First-principles data

Task: estimate the r2SCAN result for the (001) surface of Sr4Sn2Bi5 [P2/m] (9.9 Å film).
Answer: theoretical VBM–CBM gap 0.00 eV

Q: What does HSE06 give for a (11-20)-oriented La<sub>3</sub>P<sub>2</sub>S surface [No. 164] (4.2 Å thick film)?
A: The theoretical VBM–CBM gap is 0.00 eV.

Task: estimate the HSEsol result for Y<sub>3</sub>Te<sub>2</sub>S<sub>2</sub> [No. 12].
Answer: theoretical VBM–CBM gap 0.00 eV

Task: estimate the EV93 result for a (001)-oriented Cd<sub>3</sub>O<sub>2</sub>Cl<sub>2</sub> surface [No. 14] (14.9 Å thick film).
Answer: theoretical VBM–CBM gap 1.94 eV

Task: estimate the MS2 result for Ti<sub>4</sub>BiSb<sub>3</sub> [No. 146].
Answer: theoretical VBM–CBM gap 0.00 eV

Q: What does HISS give for a thin (001)-oriented layer of Au<sub>2</sub>Cu<sub>3</sub>Al<sub>2</sub> (thickness: approx. 13 Å, indexing: ordered cell, substitution: Si for outermost Al)?
A: The theoretical VBM–CBM gap is 0.00 eV.

Q: What does PBEsol give for a thin (10-10)-oriented layer of WTi<sub>2</sub>O<sub>6</sub> (around 13 Å in thickness, indices relative to the ordered structure's axes)?
A: The theoretical VBM–CBM gap is 0.00 eV.

Q: What does r2SCAN give for a (100)-oriented La<sub>2</sub>Rh<sub>2</sub>In surface [No. 127] (7.6 Å thick film)?
A: The theoretical VBM–CBM gap is 0.00 eV.

Task: estimate the HSE03 result for the (100) surface of Sr2Sb [I4/mmm] (4.9 Å film).
Answer: theoretical VBM–CBM gap 0.24 eV

Task: estimate the HSE03 result for Sc<sub>5</sub>RuPd<sub>4</sub> [No. 123].
Answer: theoretical VBM–CBM gap 0.00 eV

Q: What does HSE06 give for a thin (110)-oriented layer of SrCaMgP<sub>2</sub> (around 8 Å in thickness, indices relative to the ordered structure's axes)?
A: The theoretical VBM–CBM gap is 1.44 eV.

Q: What does r2SCAN give for Ti2VIr3 [P4/mmm]?
A: The theoretical VBM–CBM gap is 0.00 eV.

Task: estimate the HSE12s+SOC result for a 2D sheet of TiTe<sub>2</sub> [No. 186] (2-layer slab).
Answer: theoretical VBM–CBM gap 0.00 eV
As measured, bulk TiTe2 (P-3m1) has a band gap of 0 eV (metallic, no gap).

Task: estimate the LDA result for a thin (0001)-oriented layer of Ti<sub>6</sub>Bi<sub>2</sub>N (thickness: approx. 14 Å, indexing: ordered cell, substitution: Sb for outermost Bi).
Answer: theoretical VBM–CBM gap 0.00 eV

Task: estimate the LDA result for YTi2Ga2 [I4/mmm].
Answer: theoretical VBM–CBM gap 0.00 eV

Task: estimate the HISS result for a (010)-oriented ordered Ga<sub>0.8</sub>Al<sub>0.2</sub>As<sub>0.2</sub>Sb<sub>0.8</sub> surface [No. 8] (4.3 Å thick film).
Answer: theoretical VBM–CBM gap 1.93 eV

Q: What does PBEsol give for a (010)-oriented CuBSSe surface [No. 9] (7.2 Å thick film)?
A: The theoretical VBM–CBM gap is 1.07 eV.

Task: estimate the PBEsol result for a (11-20) film of V2IrC (about 7 Å thick (on the ordered crystal's own axes), with Cu for the outermost Ir).
Answer: theoretical VBM–CBM gap 0.00 eV

Task: estimate the PBEsol result for a (101)-oriented ordered In<sub>0.5</sub>Ga<sub>0.5</sub>Te surface [No. 140] (10.4 Å thick film).
Answer: theoretical VBM–CBM gap 0.00 eV

Q: What does HSE06 give for Pd<sub>2</sub>Se<sub>3</sub> [No. 167]?
A: The theoretical VBM–CBM gap is 0.00 eV.

Task: estimate the GW (G0W0 from r2SCAN) result for IrAsTe [P21/c].
Answer: theoretical VBM–CBM gap 0.92 eV

Task: estimate the SOGGA result for a (100)-oriented MoAl surface [No. 129] (6.4 Å thick film).
Answer: theoretical VBM–CBM gap 0.00 eV

Task: estimate the HSE06 result for MnFeB<sub>8</sub> [No. 10].
Answer: theoretical VBM–CBM gap 0.00 eV

Q: What does HSE06 give for a (001) film of CoPt (about 7 Å thick, with Rh for the outermost Pt)?
A: The theoretical VBM–CBM gap is 0.00 eV.